First-principles data

* PdCoOTe (space group R3m), keeping the PdCoOSe lattice: PBEsol+U net spin moment 0.61 μ_B/atom
* Mn3Ag2Al5 (space group P4/mmm): DFT (PBEsol) net spin moment 0.65 μ_B/atom
* CuZnPCl, freestanding sheet: DFT (PBE) net spin moment 0.12 μ_B/atom
* Cs2Sb2Co2O7 (space group C2/m): PBE+U net spin moment 0.00 μ_B/atom
* cubic SrRuO3 (space group Pm-3m): DFT (PBEsol) (remark: doubtful) net spin moment 0.31 μ_B/atom [observed: SrRuO3 (orthorhombic perovskite, Pnma): saturation moment per atom = 0.32 μB (single crystal, magnetization)]
* CdGeCrO4 (space group Pnma): PBE+U net spin moment 0.00 μ_B/atom
* VSeTe (space group P3m1), keeping the MoSeTe lattice: PBE+D3(BJ) net spin moment 0.30 μ_B/atom
* TiOF (space group R-3m), biaxially strained by -0.5% in the (0001) plane: DFT (PBEsol) net spin moment 0.33 μ_B/atom
* Li2MgMn3O8 (space group R-3m): PBE+U net spin moment 0.64 μ_B/atom [observed: Li2MgMn3O8 (P4332): net moment = 0.643 μB/atom (roughly, at 1.8 K, by magnetisation measurements, on a polycrystal)]
* ScCrInC (space group P-6m2): DFT (PBE) net spin moment 0.34 μ_B/atom
* MnFeCo2 (space group P4/mmm): PW91 net spin moment 2.25 μ_B/atom
* ZrVN2 (space group P4/mmm), +0.75% uniaxial strain parallel to [110]: DFT (PBE) net spin moment 0.29 μ_B/atom